crystal, space group, system, method, calculated VBM–CBM gap [eV], measured
Ge1 Se2 Sn1, Pmn2₁, -, HSE06@PBE, 0.9, -
ScBa2NbO6, P4/mmm, "+4.5% biaxial strain in the (001) plane, other dimensions held", B3LYP+D3(BJ)-ATM, 2.1, -
RuCoNiSi6, P3m1, +1% uniaxial strain along [1-100], r2SCAN, 0.0, -
Ga1 In1 Li1 Pt1, F4̄3m, cell parameters taken from LiPtAgGa, PBEsol, 0.0, -
Ir1 Nb1 Ru5 Ta1, Pmm2, -, r2SCAN, 0.0, -
PtNiSi2, Pmc21, at 15 GPa, r2SCAN, 0.0, -
MgGeO3, P4mm, -, LDA, 1.2, "MgGeO3 (Pbca): optical gap = 5.68 eV (polycrystal, 295 K, diffuse reflectance)"
Nb1 Si4 Ti1, C2/m, +1.5% equibiaxial strain in (001), PBE, 0.0, -
S1 Se3 W2, R3m, -, GW (G0W0@PBE), 1.4, -
NaCl-type magnesium telluride, -, -, PBE+D3(BJ), 0.5, MgTe (F-43m): band gap = 3.67 eV (2 K)
Mo1 Se1 Te1, P6̄m2, "P6̄m2 ordering, 7% unlike pairs", PBE0@PBE, 1.3, -
Pb1 Sb2 Te4, -, sheet, HSE06, 1.1, -
Rb4HCl3, P4/mmm, -, HSE06, 4.3, -
Al1 Bi1 Fe2 O6, R3, -, HSE06, 2.7, -
lutetium nickel borocarbide (LuNi₂B₂C), I4/mmm, +0.5% equibiaxial strain in (110), r2SCAN, 0.0, "unstrained LuNi2B2C (I4/mmm): band gap = 0 eV (a metal, no gap)"
fluorite titanium(IV) oxide, Fm3̄m, -, PBEsol, 1.1, "TiO2 (anatase, I41/amd): band gap = 3.2 eV (bulk)"